{"formula": "magnesium metasilicate ilmenite", "case": "at 6 GPa", "xc": "DFT (PBEsol)", "ΔV/V0 [%]": -2.777}
{"formula": "antifluorite disodium selenide", "xc": "PBE+D3(BJ)", "computed Eg^dir [eV]": 2.037}
{"formula": "B2 PdCu", "xc": "DFT (PBE)", "remark": "doubtful", "density of states N(E) averaged over approximately EF ± 0.2 eV [states/eV per atom]": 0.618}
{"formula": "galena (lead monosulfide)", "sg": "Fm3̄m, #225", "case": "at 3 GPa", "experimental value": "PbS (Fm-3m) at ambient pressure: volume = 26.15 Å³/atom (diffraction)", "xc": "DFT-LDA", "volume [Å³ per atom]": 23.8}
{"formula": "zincblende SiGe", "sg": "F4̄3m, #216", "case": "-1% (001) biaxial strain", "xc": "CHGNet 0.3.0 (machine-learned potential)", "strain-induced change in total energy [meV atom⁻¹]": 0.419, "average in-plane stress (tensile positive) [GPa]": -0.419}
{"formula": "Ti₄Mo₂CN", "sg": "P3̄m1, #164", "xc": "DFT (PBEsol)", "remark": "without LO-TO splitting", "highest phonon wavenumber at q = 0 (without LO–TO splitting) [cm⁻¹]": 651}
{"formula": "body-centered cubic molybdenum", "case": "at 7.5 GPa", "experimental value": "Mo (Im-3m) at ambient pressure: volume = 15.59 Å³/atom (diffraction)", "xc": "MEAM (force field)", "volume [Å³ per atom]": 15.2}
{"formula": "KYTe2", "sg": "R-3m", "xc": "PET-OMAD-S (machine-learned potential)", "remark": "without LO-TO splitting", "highest phonon wavenumber at q = 0 (without LO–TO splitting) [cm⁻¹]": 183}
{"formula": "fluorite-type PtGa₂", "case": "+2% (110) biaxial strain", "experimental value": "unstrained PtGa2 (Fm-3m): resistivity = 19.05 μΩ cm (single crystal, 293 K, four-probe)", "xc": "DFT (PBEsol)", "electron-phonon resistivity at 300 K [μΩ-cm]": 11.9}
{"formula": "breithauptite (nickel monoantimonide)", "sg": "P6₃/mmc, #194", "case": "at 15 GPa", "experimental value": "NiSb (P63/mmc) at ambient pressure: volume = 17.28 Å³/atom (diffraction)", "xc": "WC", "volume [Å³ per atom]": 15.5}
{"formula": "Mg3STe2", "sg": "I-4m2", "xc": "PET-MAD-S 1.6+D3(BJ) (machine-learned potential)", "enthalpy of formation [eV atom⁻¹]": -1.24}
{"formula": "La2PSe", "sg": "P4/mmm", "xc": "PET-OMAD-S (machine-learned potential)", "GH [GPa]": 22.39, "isotropic Young's modulus in the Voigt–Reuss–Hill (VRH) scheme [GPa]": 60.50, "ω_max(Γ) of the simulation cell [cm⁻¹]": 180.3, "mixing enthalpy with respect to Fm3̄m LaSe and Fm3̄m LaP [meV atom⁻¹]": -68.11, "νH": 0.351, "longitudinal sound velocity vl (polycrystalline) [km s⁻¹]": 4.055}
{"formula": "Y3MgTl2", "sg": "P-3m1", "xc": "DFT (PBEsol)", "enthalpy of formation [eV atom⁻¹]": -0.40}
{"formula": "TiAl (titanium monoaluminide)", "sg": "P3̄m1, #164", "xc": "EAM (force field)", "remark": "doubtful: it relaxed to a cell whose proportions differ from the given one's by over 8%", "volume [Å³ per atom]": 17.7}
{"formula": "φ-AgIn₂", "xc": "MACE-MPA-0 (machine-learned potential)", "remark": "without LO-TO splitting", "highest phonon wavenumber at q = 0 (without LO–TO splitting) [cm⁻¹]": 154}
{"formula": "antifluorite sodium monosulfide", "sg": "Fm3̄m, #225", "case": "-2% (001) biaxial strain", "xc": "HSE06@PBE", "computed Eg^dir [eV]": 3.579}
{"formula": "half-Heusler hafnium nickel stannide", "sg": "F4̄3m, #216", "xc": "PET-OMAD-S (machine-learned potential)", "remark": "without LO-TO splitting", "highest phonon wavenumber at q = 0 (without LO–TO splitting) [cm⁻¹]": 223}
{"formula": "AgCuSn", "sg": "F4̄3m, #216", "xc": "revPBE", "remark": "without LO-TO splitting", "highest phonon wavenumber at q = 0 (without LO–TO splitting) [cm⁻¹]": 175}
{"formula": "ZnGeN2", "sg": "R-3m", "experimental value": "ZnGeN2 (Pna21): highest zone-centre phonon = 785.9 cm⁻¹ (single crystal, polarized micro-Raman)", "xc": "PET-MAD-S 1.6+D3(BJ) (machine-learned potential)", "remark": "without LO-TO splitting", "highest phonon wavenumber at q = 0 (without LO–TO splitting) [cm⁻¹]": 684}
{"formula": "Be₅Pd", "sg": "F4̄3m, #216", "xc": "DFT (r2SCAN)", "computed E_gap [eV]": 0.00}
{"formula": "Al₂AsSb", "sg": "P4̄m2, #115", "case": "uniaxial [001] strain of +2.4%, laterally clamped", "xc": "DFT (PBEsol)", "strain-induced change in total energy [meV atom⁻¹]": 4.136, "uniaxial stress (tension positive) [GPa]": 2.163}
{"formula": "bcc elemental tin", "experimental value": "Sn (I41/amd): volume = 27.06 Å³/atom (298 K, diffraction)", "xc": "PET-OMat-S (machine-learned potential)", "volume [Å³ per atom]": 27.7}
{"formula": "NaLi₂F₃", "sg": "Immm, #71", "xc": "PET-MAD-S 1.6+D3(BJ) (machine-learned potential)", "remark": "doubtful: the cell and its end members may not have kept one structure", "mixing enthalpy with respect to Fm3̄m LiF and Fm3̄m NaF [meV atom⁻¹]": 46.74}
{"formula": "Ba₂N (dibarium nitride)", "sg": "R3̄m, #166", "case": "+3% (0001) biaxial strain", "xc": "DFT (PBEsol)", "density of states N(E) averaged over approximately EF ± 0.2 eV [states/eV per atom]": 0.635, "average Fermi velocity [10⁵ m/s]": 2.767, "free-carrier plasma energy averaged over all directions [eV]": 2.111, "unscreened plasma energy in the basal plane [eV]": 2.487, "ħω_p,c [eV]": 0.996, "directionally averaged resistivity–mean free path product [10⁻¹⁶ Ω m²]": 32.67}